1. zirconium disulfide in #29: r2SCAN ΔH_f -1.7 eV/atom [lab value: ZrS2 (hexagonal, P-3m1): formation enthalpy = -577.4 kJ/mol (298 K)]
2. wurtzite gallium arsenide(11-20) surface in #186, 6.0 Å film: PBEsol E_vac − E_VBM 5.3 eV [lab value: GaAs (phase not stated): ionisation energy = 5.47 eV (photothreshold)]
3. B8 magnesium telluride(10-10) surface, 10.9 Å film: GLLB-SC theoretical energy band gap 3.2 eV [lab value: bulk MgTe (F-43m): band gap = 3.67 eV (2 K)]
4. B2NP in P3m1, (11-20) surface, 5.8 Å film: revPBE E_vac − E_VBM 5.1 eV
5. Ga4TeSeS2 in #8, freestanding sheet, 1 layer: MS2 theoretical direct band gap 1.744 eV
6. Ba2CaHf2ZrO9 in #38: PBEsol (remark: doubtful: the cell and its end members may not have kept one structure) excess enthalpy over a mechanical mixture of Amm2 Ba2CaHf3O9 and Amm2 Ba2CaZr3O9 0.33 meV per atom
7. Bi2Sb2Te3Se3, freestanding sheet: LDA+SOC E_vac − E_CBM 5.3 eV
8. In2Ga2SSe3 in #156, point defect Ge_Ga (next to 1 In and 3 Se), under +1% of biaxial strain in the (0001) plane (on the ordered crystal's own axes), 1 in 8: PBE (remark: doubtful: the moment doesn't fit the electron count, so bands are partly filled on this k-mesh) net spin magnetic moment per cell 0.523 Bohr magnetons, largest single-site spin moment (m_max) 0.061 Bohr magnetons
9. hcp yttrium(10-10) surface, 12.5 Å film: PBEsol surface formation energy 1.1 J m⁻²
10. silver subfluoride (Ag2F), (11-20) face, 7.6 Å film: PBE WF 4.4 eV
11. WTiO4(100) surface in #119, 3.9 Å film: LDA DOS near E_F (about ±0.2 eV) 0.506 states/eV per atom
12. Mg4SnSi3N8 in #156: MACE-MPA-0 (machine-learned potential) θ_D from the mean sound velocity 530.8 K
13. titanium monoxide in #194, point defect Pb_Ti, 1 in 18: RPBE DOS near E_F (about ±0.4 eV) 0.464 states/eV per atom
14. AlGaSb2 in Pmn21: PBE bulk modulus B 48 GPa
15. SnSi5C6 in #156: GFN1-xTB (tight binding) bulk modulus B 200 GPa
16. Y3Ag2AuMg3 in Amm2: AM05 (remark: doubtful: it includes the strain energy of another functional's geometry) excess enthalpy over a mechanical mixture of P-62m YAgMg and P-62m YAuMg 0.116 meV per atom
17. Li2ReCl6 in #148, freestanding sheet, 2 layers: PBE+D3(BJ) net magnetization 0.3 μB per atom
18. ordered K2Se0.25S0.75 in #221: HSE06@PBE theoretical energy band gap 3.1 eV
19. Cd3Mg2ZnS4Se2 in P3m1: SevenNet-0 (machine-learned potential) C44 11.62 GPa, maximum zone-centre vibrational frequency of the computational cell 328.2 1/cm, excess enthalpy over a mechanical mixture of P3m1 Cd3Zn3S4Se2 and P3m1 Cd3Mg3S4Se2 -3.007 meV per atom
20. MnNi3F8 in #10, point defect V_F^{0} (site 4 of 4), 24-atom cell: PBEsol net spin magnetic moment per cell 7 Bohr magnetons, largest single-site spin moment (m_max) 4.448 Bohr magnetons
21. VW2Si6 in #12: PBEsol DOS near E_F (about ±0.4 eV) 0.275 states/eV per atom
22. HfSiC2(11-20) surface in #160, 4.9 Å film: SevenNet-l3i5 (machine-learned potential) (remark: doubtful: the cell, or its vacuum, may be too small for this result) surface formation energy 1.4 J m⁻²
23. Al3InP2As2 in #42: PBEsol Al–neighbour distance averaged over the 4 closest atoms 2.418 Å
24. ThSbTe in #129: r2SCAN unit-cell edge length a 4.451 Å, unit-cell parameter c 9.172 Å